{"compound": "TiCoPtCu", "space_group": "Pmmm", "method": "EAM (force field)", "remark": "doubtful: it relaxed to a cell whose proportions differ from the given one's by over 8%", "G_VRH [GPa]": 54.10, "Young's modulus (Voigt–Reuss–Hill average) [GPa]": 146.9, "Voigt-Reuss-Hill Poisson ratio ν_VRH": 0.357, "polycrystalline longitudinal elastic wave velocity vl [km s⁻¹]": 4.645, "vt (polycrystal) [km s⁻¹]": 2.188, "ΘD (elastic) [K]": 308.5}
{"compound": "Pd2PSb2I", "space_group": "P21", "method": "PET-OMat-S (machine-learned potential)", "heat of formation [eV per atom]": -0.22}
{"compound": "TaNb2WO8", "space_group": "Cmm2", "method": "MS2", "density of states within about 0.4 eV of the Fermi energy [states/eV per atom]": 0.387}
{"compound": "Fe3GaC", "space_group": "Pm-3m", "method": "LDA", "remark": "doubtful: it includes the strain energy of another functional's geometry", "heat of formation [eV per atom]": -0.18}
{"compound": "CdI2-type SnSe2", "system": "(0001)-plane biaxial strain: +3%", "method": "r²SCAN+rVV10", "remark": "without LO-TO splitting", "top zone-centre optical mode [cm^-1]": 238}
{"compound": "half-Heusler ZrCoSb", "space_group": "F-43m", "method": "r²SCAN", "volume [Å³/atom]": 18.6}
{"compound": "NaZnF3", "space_group": "Pnma", "method": "GGA-PBEsol", "remark": "doubtful", "hole effective mass (harmonic mean over directions) [m_e]": 1.554}
{"compound": "Ti3ZrNb2N6", "space_group": "P3m1", "method": "r²SCAN", "density of states within about 0.4 eV of the Fermi energy [states/eV per atom]": 0.420}
{"compound": "LaScO3", "space_group": "P3m1", "method": "GGA-PBEsol", "hole effective mass (harmonic mean over directions) [m_e]": 2.012}
{"compound": "SnReSe4", "space_group": "P2/m", "method": "rev-vdW-DF2", "volume [Å³/atom]": 23.2}
{"compound": "Sc5InN6", "space_group": "P2/m", "system": "uniaxial strain ε = -2% along [010]", "method": "MACE-MPA-0 (machine-learned potential)", "lowest optical phonon frequency at Γ (imaginary shown as negative) [cm^-1]": 127.7}
{"compound": "Zr2Ag", "space_group": "I4/mmm", "system": "at a pressure of 1.5 GPa", "method": "GGA-PBEsol", "volume [Å³/atom]": 20.3, "observed": "Zr2Ag (I4/mmm) at ambient pressure: volume = 21.08 Å³/atom (diffraction)"}
{"compound": "GeSi2", "space_group": "P-3m1", "system": "(0001)-plane biaxial strain: -1%", "method": "GW (G0W0@PBEsol)", "theoretical smallest valence-to-conduction band gap at the same k-point [eV]": 1.934}
{"compound": "NiSi2", "space_group": "Fm-3m", "method": "GGA-PBE", "remark": "without LO-TO splitting", "top zone-centre optical mode [cm^-1]": 318}
{"compound": "Cd2Zn2Se2TeS", "space_group": "P3", "method": "AM05", "electron effective mass m* [m_e]": 0.10}
{"compound": "GeSe2", "system": "two-dimensional crystal", "method": "GGA-PBEsol", "WF [eV]": 5.54}
{"compound": "TaSbO5", "space_group": "P1", "system": "ordered P1 structure with 67% unlike-atom pairs", "method": "GGA-PBEsol", "remark": "doubtful", "hole effective mass (harmonic mean over directions) [m_e]": 2.226}
{"compound": "WReSe4", "system": "sheet", "method": "vdW-DF2", "density of states within about 0.2 eV of the Fermi energy [states/eV per atom]": 0.514}
{"compound": "Mn3Ru3AsP2", "space_group": "P-62m", "method": "PET-OMat-S (machine-learned potential)", "volume [Å³/atom]": 13.8}
{"compound": "ScTaS2", "space_group": "P-3m1", "system": "(11-20)-plane biaxial strain: +1.5%", "method": "GGA-PBE", "strain energy [meV/atom]": 5.057, "mean in-plane stress (negative in compression) [GPa]": 3.554}
{"compound": "Li2TaNbO6", "space_group": "R-3", "system": "at a pressure of 7.5 GPa", "method": "r²SCAN", "remark": "doubtful", "hole effective mass (harmonic mean over directions) [m_e]": 1.694}
{"compound": "InTeI", "system": "two-dimensional crystal", "method": "PW91", "electron affinity [eV]": 4.27}
{"compound": "Cs4RhCuC4", "space_group": "P-3m1", "method": "GGA-PBEsol", "hole effective mass (harmonic mean over directions) [m_e]": 0.736}
{"compound": "zinc-blende HfC", "method": "GGA-PBE", "hole effective mass (harmonic mean over directions) [m_e]": 0.707}
{"compound": "LaScAl2O6", "space_group": "Imm2", "system": "uniaxial strain ε = +1.5% along [001]", "method": "GGA-PBE", "theoretical smallest valence-to-conduction band gap at the same k-point [eV]": 3.638}
{"compound": "MnNi2Si", "space_group": "Pm-3m", "method": "GGA-PBEsol", "remark": "not the ground state; doubtful", "heat of formation [eV per atom]": -0.32}
{"compound": "YAH (YAlO3)", "system": "at a pressure of 4 GPa", "method": "r²SCAN", "enthalpy relative to the R32 phase [meV/atom]": -147.2}
{"compound": "GeSiCSn", "space_group": "P3m1", "method": "GGA-PBEsol", "heat of formation [eV per atom]": 0.50}
{"compound": "La3AlB", "space_group": "Pm-3m", "method": "MS2", "density of states within about 0.2 eV of the Fermi energy [states/eV per atom]": 0.987}
{"compound": "antiperovskite Ca3PbO", "space_group": "Pm-3m", "method": "PBE+D3(BJ)", "G_VRH [GPa]": 47.79, "Young's modulus (Voigt–Reuss–Hill average) [GPa]": 110.8, "C11 [GPa]": 110.3, "C12 [GPa]": 26.20, "C44 [GPa]": 52.03, "Voigt-Reuss-Hill Poisson ratio ν_VRH": 0.160}
{"compound": "Hf2ZrS2Se4", "system": "two-dimensional crystal, uniaxially strained in-plane by +2.25%, normal to a shortest lattice vector", "method": "r²SCAN", "remark": "without LO-TO splitting", "top zone-centre optical mode [cm^-1]": 299}
{"compound": "ordered MoSe0.75Te1.25", "space_group": "Pm", "method": "rev-vdW-DF2", "volume [Å³/atom]": 24.5}